Simulation summary

sodium ferrite (NaFeO$_{2}$) (space group Pna2$_{1}$), transition: Néel by r2SCAN linear response, mean field => mean-field Néel temperature by linear response 1435 K
intermetallic Mn$_{3}$Zn (space group Cmcm) by r2SCAN => volume 14.5 Å³ per atom
TaO$_{2}$Cl$_{2}$ (space group Cmmm) by r2SCAN+rVV10 => net magnetic moment 0.00 μB per atom
AgBi$_{3}$Te$_{3}$S$_{2}$ (space group R3m) by PBE => density 6.96 g/cm³, cohesive energy 2.84 eV/atom, states at Fermi level 0.03 per eV per atom
calcium zinc germanide Ca$_{2}$ZnGe (space group P2$_{1}$/m) by r2SCAN => calculated band gap 0.00 eV
intermetallic Rh$_{4}$Be$_{5}$ (space group P$\bar{3}$1m) by r2SCAN => formation energy -0.62 eV per atom
intermetallic LiZrSn (space group P6$_{3}$/mmc) by r2SCAN => calculated band gap 0.00 eV
TlAlAs$_{2}$O$_{6}$ (space group P$\bar{3}$) by r2SCAN+rVV10 => calculated least direct gap 3.65 eV
zirconium silicon telluride (ZrSiTe) (space group P4/nmm) by r2SCAN+rVV10 => volume 22.3 Å³ per atom [observed: volume = 21.58 Å³/atom (diffraction)]
Ra2FeRuO6 (space group R-3m) by r2SCAN+U => volume 14.2 Å³ per atom
zirconium vanadium fluoride ZrVF$_{6}$ (space group Fm$\bar{3}$m), gap: HSE06, wavelength: 589, thickness: 500 by an independent-particle absorption spectrum (r2SCAN+U, shifted to HSE06's gap) => Abbe number 9.8
Nowotny–Juza lithium zinc arsenide by HSE06, on r2SCAN+rVV10's cells => change in the HSE06 band gap for 1% of stretch in the plane -100 meV
tantalum(II) oxide (TaO) (space group Pm$\bar{3}$m) by r2SCAN => density 13.17 g/cm³, energy above competing phases 22 meV/atom, cohesive energy 7.56 eV/atom, states at Fermi level 0.27 per eV per atom
BaZn(BO$_{3}$)F (space group P$\bar{6}$) by r2SCAN => bulk modulus 92 GPa
intermetallic LaPtAl (space group P2$_{1}$3) by r2SCAN => net magnetic moment 0.00 μB per atom
manganese(II) aluminate spinel by r2SCAN+U+rVV10 => largest atomic moment 4.00 μB, magnetisation 0.00 T, lead of parallel spins over the best other order -30 meV per magnetic atom [observed: ordered moment = 3.91 μB (cubic, for Mn, 4.2 K)]
magnesium nickel manganese oxide MgNiMnO$_{4}$ (space group P4$_{1}$22), element: Mg by r2SCAN+U => energy above rivals once emptied of Mg 166 meV per atom
rubidium copper manganese fluoride RbCuMnF$_{6}$ (space group P$\bar{1}$) by r2SCAN => volume 15.2 Å³ per atom
ordered Cs$_{0.25}$Rb$_{0.5}$K$_{0.25}$S (space group P31m) by r2SCAN+rVV10 => volume 34.2 Å³ per atom
Mn2P (space group Pnma) by r2SCAN (remark: the magnetic order is undecided) => net magnetic moment 1.70 μB per atom
Na2CdO2 (space group C2/c) by HSE06 => calculated least direct gap 2.35 eV, density 4.20 g/cm³, energy above competing phases 0 meV/atom
trilithium borate (Li$_{3}$BO$_{3}$) (space group Cc) by r2SCAN => formation energy -2.38 eV per atom
cobalt tungsten iodide CoWI$_{5}$ (space group Ama2), element: W by PBEsol+U+V => mean U by linear response 2.93 eV, mean V to the ligands by linear response 0.02 eV, d share of the valence-band top by PBEsol+U+V 34 %
BaCa(SO4)2 (space group P-3m1) by HSE06 => calculated least direct gap 7.19 eV
intermetallic Li$_{2}$AuTl (space group Fm$\bar{3}$m) by PBE => density 9.73 g/cm³, energy above competing phases -4 meV/atom, cohesive energy 2.46 eV/atom, states at Fermi level 0.31 per eV per atom
CdSeS (space group P2$_{1}$3) by r2SCAN => net magnetic moment 0.00 μB per atom
yttrium manganese iron oxide Y$_{4}$MnFe$_{3}$O$_{12}$ (space group P$\bar{1}$) by r2SCAN => net magnetic moment 0.05 μB per atom
gadolinium titanium oxide GdTiO$_{3}$ (space group Pnma) by PBE => density 7.06 g/cm³, energy above competing phases 19 meV/atom, cohesive energy 6.86 eV/atom, states at Fermi level 0.43 per eV per atom
wurtzite manganous oxide (space group P6$_{3}$mc) by HSE06 => calculated band gap 1.97 eV [observed: MnO (manganosite, Fm-3m): band gap = 3.6 eV]
strontium manganese zinc germanide Sr$_{5}$Mn$_{5}$Zn$_{4}$Ge$_{10}$ (space group I$\bar{4}$) by r2SCAN => formation energy -0.44 eV per atom
Cs3PtH (space group Pm-3m) by r2SCAN+rVV10 => net magnetic moment 0.00 μB per atom
B2 TiRh (space group Pm-3m) by PBE => density 8.33 g/cm³, energy above competing phases 26 meV/atom, cohesive energy 6.23 eV/atom, states at Fermi level 1.48 per eV per atom [observed: TiRh (phase not stated): density = 8.31 g/cm³]